{"formula": "BaCu2TiS3Se", "sg": "P1, #1", "xc": "HSE", "calculated direct band gap [eV]": 1.925}
{"formula": "C5Si3", "sg": "Amm2", "xc": "HSE", "remark": "doubtful", "calculated direct band gap [eV]": 0.679}
{"formula": "Ge3S3SeTe2", "sg": "P31m, #157", "case": "on the lattice of Hf3S3SeTe2", "xc": "HSE06+D3(BJ)", "remark": "doubtful", "calculated direct band gap [eV]": 0.471}
{"formula": "CaPbSe2", "sg": "P4/mmm", "xc": "TASK", "calculated direct band gap [eV]": 1.572}
{"formula": "chalcopyrite silver aluminum sulfide", "case": "+2.4% biaxial strain in the (001) plane", "xc": "GLLB-SC", "calculated direct band gap [eV]": 3.730, "lab value": "unstrained AgAlS2 (I-42d): band gap 3.19 eV (single crystal, 300 K, thermoreflectance)"}
{"formula": "CuGaSe2", "sg": "P42/m", "xc": "HSE", "calculated direct band gap [eV]": 3.390, "lab value": "CuGaSe2 (chalcopyrite, I-42d): band gap 1.7 eV"}
{"formula": "Rb2AsOF5", "sg": "I4mm, #107", "case": "+1% biaxial strain in the (110) plane, other dimensions held", "xc": "r²SCAN", "calculated direct band gap [eV]": 4.239}
{"formula": "Sr3OTe2", "sg": "P-3m1, #164", "xc": "DD-r²SCANH", "calculated direct band gap [eV]": 2.822}
{"formula": "MgAg2SiS4", "sg": "I-42m, #121", "case": "at 2 GPa", "xc": "r²SCAN", "calculated direct band gap [eV]": 2.161}
{"formula": "In2GaAlAs4", "sg": "P3m1, #156", "case": "on the lattice of In2GaAlP4", "xc": "HSE", "calculated direct band gap [eV]": 1.042}
{"formula": "KCsLiVTe4", "sg": "I-4, #82", "xc": "r²SCAN+SOC", "calculated direct band gap [eV]": 0.837}
{"formula": "Zn5SSe4", "sg": "R3m", "xc": "DD-RSH-CAM", "calculated direct band gap [eV]": 3.006, "lab value": "ZnS0.2Se0.8 (P63mc): band gap 2.84 eV (nanostructure, UV-vis absorption edge)"}
{"formula": "InAl2P3", "sg": "Imm2, #44", "case": "at 4 GPa", "xc": "HSE", "calculated direct band gap [eV]": 2.274}
{"formula": "PtN2O2", "sg": "R-3m, #166", "xc": "HSE06+D3", "calculated direct band gap [eV]": 4.013}
{"formula": "cubic lead titanate", "sg": "Pm-3m, #221", "xc": "GGA-PBEsol", "calculated direct band gap [eV]": 1.575}
{"formula": "CsLiGeF6", "sg": "P312, #149", "case": "-3% biaxial strain in the (0001) plane", "xc": "HISS", "calculated direct band gap [eV]": 9.731, "E_strain [meV atom⁻¹]": 5.456, "average in-plane stress (σxx + σyy)/2 (tensile > 0) [GPa]": -1.818}